* ordered HgS0.4Te0.6 [I-4m2], sulfur-site arsenic, 1/10 substitution: N12 theoretical gap between filled and empty levels 0.000 eV
* In2Al3Sb5 [Imm2], (100) surface, 8.9 Å film: sX-LDA electron affinity 4.1 eV
* MgPd2Sb [Fm-3m]: LDA density of states within about 0.2 eV of the Fermi level 0.332 states/eV per atom, mean Fermi velocity 7.646 10⁵ m/s
* Rb2TeN2 [C2/c], neutral vacancy on the rubidium sublattice, supercell size: 30 atoms: r2SCAN largest shift of a host atom 0.284 Å
* TaMoAs4 [Cm], Zr substituting for Ta, 1 in 6: PBEsol substitution energy -0.9 eV
* Sr2RuGa6 [P-3], gallium-site germanium, 1/18 substitution: HSE06 density of states within about 0.4 eV of the Fermi level 0.318 states/eV per atom
* LiYI4 [P2/m], ultrathin sheet, 2-layer-thick film: r2SCAN+D3(BJ) electron affinity 4.0 eV
* La2Ni2Au [Cmmm]: HSE06 density of states within about 0.4 eV of the Fermi level 0.547 states/eV per atom, shear modulus (Hill average) 22.60 GPa, Young's modulus (Hill average) 61.71 GPa, Poisson's ratio (Hill average) 0.365
* LiNb3O8 [Cm], lithium-site magnesium, 1/4 substitution: PBEsol substitution energy -1.0 eV
* CrRh2(010) surface [Cmcm], 6.8 Å slab: HSE12s (remark: doubtful: it includes the strain energy of another functional's geometry) surface energy 2.7 J/m²
* La2IrRhP2O2 [P-4m2], neutral vacancy on the oxygen sublattice (site 1 of 2), supercell size: 32 atoms: r2SCAN mean outward shift of the defect site's first shell of neighbours 0.154 Å, largest shift of a host atom 0.164 Å
* CoPt6In [Pmmm], cobalt-site iron, 1/4 substitution: PBEsol density of states within about 0.4 eV of the Fermi level 0.926 states/eV per atom, spin polarisation near the Fermi level 7.72 %, net spin moment of the cell 0.884 μB, largest spin moment on one atom 3.279 μB
* Sn3O4 [P21/c], Pb substituting for Sn (3-fold site), 1 in 12: r2SCAN (remark: doubtful: it includes the strain energy of another functional's geometry) substitution energy 0.3 eV
* Hf6VBi2 [P31m], bismuth-site phosphorus, 1/6 substitution: MACE-MPA-0 (machine-learned potential) substitution energy -1.5 eV
* Y2MnAsO8(100) surface [I-4m2], 10.6 Å slab: PBEsol net magnetic moment 0.2 μB per atom
* Mg2RhSi(11-20) surface [P6_3/mmc], 10.4 Å slab: HSE03 (remark: doubtful: it includes the strain energy of another functional's geometry) surface energy 1.4 J/m²
* Nb8Ru(101) surface [I4/mmm], 6.1 Å slab: r2SCAN mean distance to the nearest neighbour 2.622 Å, distance between the film's outermost nuclei 4.897 Å, shortest distance between two atoms 2.515 Å
* Rh3CuAl4 [Pmmm], neutral vacancy on the copper sublattice, 32-atom supercell, referenced to the pure elements: PBEsol formation energy 0.4 eV
* MgCd3SeTe3 [R3m]: r2SCAN lattice constant a 4.535 Å, lattice constant c 44.48 Å
* Ba3Sb2P [P-62m]: mBEEF (remark: doubtful: it includes the strain energy of another functional's geometry) formation energy -1.2 eV per atom
* Ca4Au5Si3 [Cm], neutral Au vacancy (site 3 of 5), 36-atom cell: optB88-vdW (remark: doubtful: the average over energy may be far from the value at the Fermi level itself, and can even change the other way) density of states within about 0.4 eV of the Fermi level 0.343 states/eV per atom
* CrFe2Pd8 [C2/m]: PBEsol (remark: not the ground state) formation energy 0.0 eV per atom
* Cs2VF4 [I4/mmm]: r2SCAN+D3(BJ)-ATM (remark: not the ground state) formation energy -3.1 eV per atom
* Ca3Pt6PdB2 [C2/m], platinum-site gold, 1/18 substitution: HSE06 substitution energy 1.1 eV
* Ti3Nb3GeSi2, (10-10)-oriented film, slab thickness of about 12 Å, surface indexed in the ordered cell: optB88-vdW work function 4.4 eV
* AuCu [I4_1/amd]: r2SCAN+D3(BJ)-ATM formation energy 0.0 eV per atom [experiment: AuCu (AuCu I, P4/mmm): formation enthalpy -17.9 kJ/mol (298 K)]
* Ba2CdSb2(100) surface [Cmc2_1], 7.3 Å slab: PBEsol electron affinity 3.3 eV
* Pd7Ni5(100) surface [C2/m], 10.9 Å slab: SOGGA (remark: doubtful: it includes the strain energy of another functional's geometry) surface energy 2.1 J/m²
* Au2Sn3 [R-3c]: r2SCAN+SOC theoretical band gap 0.0 eV
* LaRhGa [P4/nmm], gallium-site zinc, 1/8 substitution: r2SCAN+rVV10+SOC substitution energy 0.8 eV
* MnB2 [C2/m]: PBEsol volume 8 Å³ per atom [experiment: MnB2 (P6/mmm): volume 7.93 Å³/atom (diffraction)]
* LiAl2In3S4Se4 [P-4]: MS2 theoretical band gap 1.9 eV